DFT results

With SCAN, we obtain for CdBa<sub>2</sub>SeO<sub>6</sub> (Fm-3m, No. 225) (fixed Ba<sub>2</sub>MgSeO<sub>6</sub> cell) a theoretical band gap of 1.03 eV. With GGA-PBEsol, we obtain for Cu2ZnSiS2Te2 (C2) a theoretical band gap of 0.72 eV. Calculations on Sr2LiAuIn4 (Amm2) with r2SCAN+SOC yield a theoretical band gap of 0.00 eV. Calculations on ZrNi4S4 (I-42m) with HSE12 yield a theoretical band gap of 0.00 eV. Calculations on V<sub>2</sub>NbSb (Cmcm, No. 63) with MS1 yield a theoretical band gap of 0.00 eV. With PBE0, we obtain for paraelectric barium monoaluminate (+2.4% biaxial strain in (0001), no Poisson relaxation) a theoretical band gap of 6.10 eV. In experiments on BaAl2O4 (P63), the optical gap is 6.5 eV (roughly, at 10 K, by ultraviolet excitation spectroscopy, on a powder). With GGA-PBEsol, we obtain for BiSb<sub>3</sub>S<sub>3</sub>Te<sub>3</sub> (Imm2, No. 44) a theoretical band gap of 0.00 eV. With HSE06, we obtain for PdCuAg<sub>2</sub>K<sub>2</sub>S<sub>4</sub> (Cm, No. 8) (fixed K<sub>2</sub>Na<sub>2</sub>CuPdS<sub>4</sub> cell) a theoretical band gap of 0.00 eV. Calculations on PtPdV6Si4 (Pm) with HSE12s yield a theoretical band gap of 0.00 eV. With HSE06, we obtain for Mo<sub>9</sub>Nb<sub>2</sub>Ti (Immm, No. 71) a theoretical band gap of 0.00 eV. With HISS, we obtain for phi-AgIn2 (I4/mcm) (+1.5% uniaxial strain along [001]) a theoretical band gap of 0.00 eV. Experiment gives unstrained AgIn2 (C16, I4/mcm) a band gap of 0 eV (a metal, no gap). With HSE06, we obtain for Ta4W (I4/m) a theoretical band gap of 0.00 eV. Calculations on Cd<sub>2</sub>NiY<sub>3</sub> (P-3m1, No. 164) (fixed Y<sub>3</sub>PtCd<sub>2</sub> cell) with GGA-PBEsol yield a theoretical band gap of 0.00 eV. Calculations on SnBa<sub>2</sub>Te<sub>3</sub> (C2/c, No. 15) ((001) biaxial strain, ε = +0.75%) with HSE06 yield a theoretical band gap of 2.29 eV. Calculations on NbTiSi<sub>4</sub> (C2/m, No. 12) ((001) biaxial strain, ε = +3%) with r²SCAN yield a theoretical band gap of 0.00 eV. Calculations on C<sub>12</sub>H<sub>12</sub>Se<sub>4</sub> (C2/m, No. 12) (under 4.5 GPa) with HISS+SOC yield a theoretical band gap of 2.22 eV.